With a learned potential, we obtain for MnPt(CN)3 in P-1 (pair: C N) a cost of the cheapest exchange of two atoms by a learned potential of 0.74 eV and a height of the lowest other order in a small cell by a learned potential of 46 meV per atom.
With r²SCAN, we obtain for Fe4CeSb12 in Im-3, No. 204 a formation energy of -0.1 eV/atom.
Calculations on RhScB in P-62m, No. 189 with GGA-PBE yield a volume of 13 Å³/atom.
With r²SCAN, we obtain for SrNi2O4Br in P21/m a volume of 16 Å³/atom.
Calculations on CoSn-type PbRh with r²SCAN yield a volume of 21 Å³/atom. Measurements on it find a volume of 20.61 Å³/atom (diffraction).
With GGA-PBE, we obtain for UPa2 in P6_3/mmc, No. 194 a volume of 23 Å³/atom.
With an independent-particle absorption spectrum (r2SCAN, shifted to HSE06's gap), we obtain for Na4BaP2 in R-3m (gap: HSE06, wavelength: 589, thickness: 500) a calculated height of the onset of absorption above the band gap of 0.03 eV, a refractive index at 589 nm of 3.26 and a birefringence at 589 nm of 0.196.
Calculations on rutile MnF2 with r²SCAN yield a formation energy of -2.9 eV/atom. In the lab, it shows a formation enthalpy of -795.5 kJ/mol (298 K).
Calculations on CoTlCl3 in Pnma, No. 62 with r2SCAN+U yield a largest atomic moment of 2.65 μB, a magnetisation of 0.00 T and a lead of parallel spins over the best other order of -73 meV per magnetic atom.
With r2SCAN+U, we obtain for TiF3 in C2/c, No. 15 a calculated least direct gap of 1.66 eV.
Calculations on IrGe in C2/m, No. 12 with r²SCAN yield a shear modulus of 92.6 GPa and a Young's modulus of 241 GPa.
Calculations on Mg4KAs2P in R-3m, No. 166 with HSE06 yield a calculated band gap of 1.5 eV.